Simulation summary

Formula	Symmetry	System	expt.	Theory	Remark	Result
Pt6TiSi2	P-6, no. 174	under 9 GPa pressure	-	DFT (PBEsol)	-	lattice constant a 6.668 Å; lattice constant c 3.326 Å; density 16.53 g/cm³; mean distance to the nearest neighbour 2.489 Å; mean distance from the Ti site to its 3 nearest neighbours 2.470 Å
CsPbF3	I4/mcm	-	-	r2SCAN+D3(BJ)	doubtful: it includes the strain energy of another functional's geometry	energy relative to the Pm-3m structure -4.61 meV/atom
W3Ta5	P2/m, no. 10	+4.5% shear deformation between [001] and [010]	-	DFT (r2SCAN)	-	mean distance to the nearest neighbour 2.741 Å; shortest distance from Ta to its first shell of neighbours 2.726 Å; longest distance from Ta to its first shell of neighbours 3.325 Å
coesite (silicon dioxide)	-	-	a = 7.146, b = 12.392, c = 7.178 Å (single crystal, single-crystal X-ray diffraction, on the paper's own axes), density 2270 kg/m³ (α tridymite)	DFT (PBEsol)	-	lattice constant a 7.201 Å; lattice constant b 12.50 Å; lattice constant c 7.181 Å; density 2.839 g/cm³; mean distance to the nearest neighbour 1.628 Å; β of the conventional cell 119.5 °
CsPbCl2Br	P4/mmm	-3% uniaxial strain along [100], other dimensions held	unstrained CsPbCl2Br (alloy, Pnma): band gap 2.88 eV	DFT (PBE)	-	calculated band gap 1.58 eV
SbAsV2O8	P1, no. 1	lattice parameters set to SbAsTa2O8 values	-	DFT (r2SCAN)	-	calculated smallest direct gap 1.395 eV
Fe3Au3O8	R32, no. 155	-	-	DFT (PBEsol)	-	magnetic moment 0.58 μB per atom
Cd6SSe5	P3m1	-	-	HSE06@PBE	-	calculated band gap 1.33 eV
TaCuAl2	I4/mmm, no. 139	-	-	DFT (PBE)	-	density of states within about 0.2 eV of the Fermi level 1.089 states/eV per atom; mean Fermi velocity 2.737 10⁵ m/s
rocksalt silver(I) fluoride	-	-1.2% [001] uniaxial strain	-	DFT (LDA)	doubtful	density of states within about 0.2 eV of the Fermi level 0.251 states/eV per atom
Mn2GeMoO7	Cm, no. 8	biaxially strained by -1% in the (001) plane	-	PBE+U	-	largest spin moment on one atom 4.576 μB
In4AlAs2Sb3	R3m, no. 160	-	-	PET-OMAD-S (machine-learned potential)	-	shear modulus (Hill average) 22.25 GPa; Young's modulus (Hill average) 57.53 GPa; elastic constant C11 80.03 GPa; elastic constant C12 30.39 GPa; elastic constant C13 27.37 GPa; elastic constant C33 86.57 GPa
Hf3ZrS6Se2	Pm, no. 6	biaxially strained by +4.5% in the (001) plane	-	r2SCAN+rVV10	-	hole mass (harmonic mean over directions) 0.647 m_e
rock-salt MnTe	Fm-3m	-	volume 26.73 Å³/atom (diffraction)	PET-OMat-S (machine-learned potential)	not the ground state	volume 23.9 Å³ per atom
Sn2Ge2S7Se	P3m1, no. 156	under 2 GPa pressure	-	PBE+D3(BJ)	-	volume 20.1 Å³ per atom
Ga2SeS	-	nanosheet, under an in-plane biaxial strain of +1%	-	RPBE	-	energy relative to the unstrained cell 1.677 meV/atom; mean in-plane stress, positive in tension 0.793 N/m